DFT results

cubic NiPt₂ (space group Fm3̄m, cubic) | TPSS | magnetic moment per atom 0.61 Bohr magnetons per atom
VTaNbO6 (space group C2/m) | DFT (PBEsol) | magnetic moment per atom 0.27 Bohr magnetons per atom
PbCaRu2O6 (space group I-42m) | HSE06 hybrid DFT | magnetic moment per atom 0.40 Bohr magnetons per atom
calcite-type manganous carbonate, ε_biax = -3% in the (0001) plane | LAK | magnetic moment per atom 0.00 Bohr magnetons per atom
CoFe (space group Pm-3m) | r2SCAN meta-GGA | magnetic moment per atom 2.39 Bohr magnetons per atom; vs observed: saturation moment per atom 2.35 μB (CsCl type (B2), atomically ordered)
tetragonal Cu₃MnO₃ (space group P4₂/mnm, tetragonal) | PBE+U | magnetic moment per atom 0.56 Bohr magnetons per atom
cubic NiSiV (space group F4̄3m, cubic) | DFT (PBE) | magnetic moment per atom 0.31 Bohr magnetons per atom
cubic Al₁₂Co₁₆Mg (space group I4̄3m, cubic) | DFT (PBE) | magnetic moment per atom 0.63 Bohr magnetons per atom
cubic AlBiFe₆N₂ (space group Fm3̄m, cubic) | HSE06 hybrid DFT | magnetic moment per atom 1.46 Bohr magnetons per atom
orthorhombic FeNi₆Pt (space group Cmcm, orthorhombic), ε_biax = +0.75% in the (010) plane | DFT (PBEsol) | magnetic moment per atom 0.87 Bohr magnetons per atom
orthorhombic Nb₂Se₈TaV (space group Cmmm, orthorhombic) | HSE06 hybrid DFT | magnetic moment per atom 0.23 Bohr magnetons per atom
cubic CaO₆ReScSr (space group F4̄3m, cubic) | vdW-DF2 | magnetic moment per atom 0.08 Bohr magnetons per atom
Mn3Se2 (space group P4mm), +4.5% shear strain between [100] and [001] | DFT (PBEsol) | magnetic moment per atom 1.17 Bohr magnetons per atom
D03 triiron silicide | DFT (PBE) | magnetic moment per atom 1.28 Bohr magnetons per atom; vs observed: saturation moment per atom 1.2 μB (saturation magnetization)
rhombohedral Au₄Fe (space group R3̄m, rhombohedral) | optB88-vdW | magnetic moment per atom 0.60 Bohr magnetons per atom; vs observed: Au4Fe (alloy, Fm-3m): saturation moment per atom 0.52 μB (saturation magnetisation at 5 K)
trigonal AuCoCu (space group P3m1, trigonal), under 10 GPa | DFT (PBE) | magnetic moment per atom 0.00 Bohr magnetons per atom
hexagonal ordered MnS₀.₅Se₀.₅ (space group P6̄m2, hexagonal) | HSE03 | magnetic moment per atom 0.00 Bohr magnetons per atom
cubic AgErNi₄ (space group F4̄3m, cubic), ε_biax = -0.5% in the (001) plane | DFT (PBEsol) (remark: doubtful) | magnetic moment per atom 0.60 Bohr magnetons per atom
spinel mercury thiochromite, uniaxial strain ∥ [110]: -3% | r2SCAN meta-GGA | magnetic moment per atom 0.86 Bohr magnetons per atom; vs observed: unstrained HgCr2S4 (spinel, Fd-3m): saturation moment per atom 0.757 μB (4 K)
Mn2FeNi3 (space group Cmmm) | LAK | magnetic moment per atom 1.89 Bohr magnetons per atom
Re2S2SeTe (space group P3m1) | HSE06 hybrid DFT | magnetic moment per atom 0.22 Bohr magnetons per atom
hexagonal AsFeMn (space group P6̄2m, hexagonal) | DFT (PBEsol) | magnetic moment per atom 1.40 Bohr magnetons per atom
rhombohedral CoOPdTe (space group R3m, rhombohedral) | DFT (PBE) | magnetic moment per atom 0.60 Bohr magnetons per atom
tetragonal CoRu (space group P4/mmm, tetragonal) | DFT (PBEsol) (remark: doubtful) | magnetic moment per atom 0.18 Bohr magnetons per atom
rhombohedral CdMnTe₂ (space group R3m, rhombohedral), opposite spins on successive (101̄1) layers | PBEsol0 | magnetic moment per atom 0.00 Bohr magnetons per atom
monoclinic CoLi₂O₁₀V₃ (space group Pm, monoclinic) | PBE+U | magnetic moment per atom 0.25 Bohr magnetons per atom
trigonal sodium thiochromite (NaCrS₂) (space group P3̄m1, trigonal) | DFT (PBEsol) | magnetic moment per atom 0.75 Bohr magnetons per atom
La3FeAl2O9 (space group P4/mmm), +1% biaxial strain in the (110) plane | DFT (PBEsol) | magnetic moment per atom 0.16 Bohr magnetons per atom
hexagonal Se₂Te₂VW (space group P6̄m2, hexagonal), at the lattice parameters of TaWSe₂Te₂ | DFT-LDA | magnetic moment per atom 0.11 Bohr magnetons per atom
trigonal CrNiSe₂ (space group P3̄m1, trigonal), uniaxial strain ∥ [11̄00]: +1.6% | WC | magnetic moment per atom 0.56 Bohr magnetons per atom
pyrochlore yttrium ruthenate | revPBE | magnetic moment per atom 0.07 Bohr magnetons per atom
cubic BeCo₂Si (space group Fm3̄m, cubic), at the lattice parameters of MnCo₂Si | DFT (PBE) | magnetic moment per atom 0.00 Bohr magnetons per atom